SnGeSi6 (R3m), +2.4% biaxial strain in the (0001) plane by GFN1-xTB (tight binding) => calculated minimum vertical band gap 0.236 eV
tetragonal Sn2Cs2Cl3Br3 (#99) by HSE06@PBE => calculated minimum vertical band gap 1.111 eV [lab value: CsSnCl1.5Br1.5 (alloy, Pm-3m): band gap 2.26 eV (diffuse reflectance)]
cubic rubidium silicofluoride, +1% uniaxial strain along [001] by HSE06 hybrid DFT => calculated minimum vertical band gap 9.097 eV
tetragonal SnScSe2I (#119), +3% uniaxial strain along [001], other dimensions held by GGA-PBE => calculated minimum vertical band gap 0.767 eV